| Compound | Space group | Case | Theory | Remark | top zone-centre optical mode [cm^-1] | lab value |
|---|---|---|---|---|---|---|
| H-phase AlTi2N | - | -1% (0001) biaxial strain | GGA-PBEsol | without LO-TO splitting | 630 | - |
| Si4C3Ge | P-43m, No. 215 | 3 GPa | GGA-PBEsol | without LO-TO splitting | 664 | - |
| RhLiF4 | Cmmm, No. 65 | - | DFT-LDA | without LO-TO splitting | 594 | - |
| ZnCdMgO3 | P21/m, No. 11 | - | PET-OMAD-S (machine-learned potential) | without LO-TO splitting | 522 | - |
| CO2 | P42/mnm, No. 136 | - | HSE06+D3 | without LO-TO splitting | 2431 | CO2 (alpha-CO2 (cubic), Pa-3): highest zone-centre phonon 2344 cm⁻¹ (film, 65 K, infrared transmission spectroscopy) |
| CuAuCdGeTe4 | I-4 | on the lattice of CuAuCdSiTe4 | GGA-PBEsol | without LO-TO splitting | 220 | - |
| W2Cr | C2/m, No. 12 | at the lattice parameters of VW2 | PET-OMat-S (machine-learned potential) | without LO-TO splitting | 252 | - |
| AlIn2ScN4 | R-3m, No. 166 | 4 GPa | r²SCAN | without LO-TO splitting | 676 | - |
| InBiTa2O8 | P-1 | -1.6% biaxial strain in the (001) plane | HSE | without LO-TO splitting | 885 | - |
| Al2Ga3In3P8 | R3m, No. 160 | - | GGA-PBEsol | without LO-TO splitting | 453 | - |
| Zn3BeSeTe3 | Amm2, No. 38 | - | PET-MAD-S 1.6 (machine-learned potential) | without LO-TO splitting | 441 | - |
| Föppl-structure LiO | - | -1% (11-20) biaxial strain | r²SCAN | without LO-TO splitting | 843 | unstrained LiO (P63/mmc): highest zone-centre phonon 790 cm⁻¹ (powder, Raman) |